Simulation summary

According to r²SCAN+U, Fe$_{7}$V$_{3}$O$_{16}$ (Cm) has a volume of 10.7 Å³ per atom.
At the r²SCAN+U level, InTiF$_{6}$ (P$\bar{1}$) shows a volume of 14.1 Å³ per atom.
According to DFT (r2SCAN), Ta₂CuB₂ (#65) has a volume of 11.3 Å³ per atom.
According to DFT (r2SCAN), GaHf$_{2}$O$_{4}$ (R$\bar{3}$m) has a volume of 15.8 Å³ per atom.
At the DFT (r2SCAN) level, ZnBe2Si3N6 (C2) shows a volume of 8.9 Å³ per atom.
According to r²SCAN+rVV10, ZnAl$_{2}$TiS$_{6}$ (Cm) (without spin polarization) has a volume of 18.4 Å³ per atom.
At the DFT (r2SCAN) level, Na$_{4}$HgNiO$_{3}$ (P4/mmm) shows a volume of 15.6 Å³ per atom.
According to DFT (r2SCAN), Sc$_{2}$Ir (I4/mcm) has a volume of 20.1 Å³ per atom.
According to r²SCAN+rVV10, BiGa2O5 (P4/nmm) has a volume of 11.8 Å³ per atom.
According to r²SCAN+rVV10, AuSnBO$_{4}$ (P2$_{1}$/c) has a volume of 11.3 Å³ per atom.
According to DFT (r2SCAN), BaPbZr2O6 (Imm2) has a volume of 14.8 Å³ per atom.
According to DFT (r2SCAN), RhSF (C2/m) has a volume of 16.1 Å³ per atom.
At the r²SCAN+U level, RbFeO$_{2}$ (rubidium ferrite) (P4$_{2}$/mnm) shows a volume of 22.0 Å³ per atom. As measured, RbFeO2 (Pbca) has a volume of 16.86 Å³/atom (298 K, diffraction).
According to DFT (r2SCAN), Zn$_{2}$ZrGeN$_{4}$ (Cc) has a volume of 11.8 Å³ per atom.
According to r²SCAN+U, Ca$_{2}$VWO$_{6}$ (P2$_{1}$/c) has a volume of 11.6 Å³ per atom.
According to r²SCAN+rVV10, Mg$_{5}$Se$_{3}$S$_{2}$ (I4/mmm) has a volume of 23.3 Å³ per atom.
According to DFT (r2SCAN), delta-NiIn (Pm$\bar{3}$m) has a volume of 15.1 Å³ per atom.
According to DFT (r2SCAN), W7Ge3 (P4/mmm) has a volume of 16.4 Å³ per atom.
According to DFT (r2SCAN), A15 Nb3Ga (Pm-3n) has a volume of 17.2 Å³ per atom. In experiments on Nb3Ga (Pm-3n), the volume is 17.21 Å³/atom (diffraction).
According to r²SCAN+rVV10, SnTeO$_{4}$ (P2$_{1}$) has a volume of 13.3 Å³ per atom.
According to DFT (r2SCAN), PtGa$_{2}$ (P$\bar{6}$2m) has a volume of 16.1 Å³ per atom. Experimentally, PtGa2 (Fm-3m) has a volume of 17.21 Å³/atom (diffraction).
According to r²SCAN+rVV10, CoFeSe$_{3}$ (Pca2$_{1}$) has a volume of 19.9 Å³ per atom.
According to DFT (r2SCAN), Zr3O2 (Cmc21) has a volume of 14.8 Å³ per atom.
At the r²SCAN+rVV10 level, Cs₂CeF₆ (#63) shows a volume of 18.9 Å³ per atom.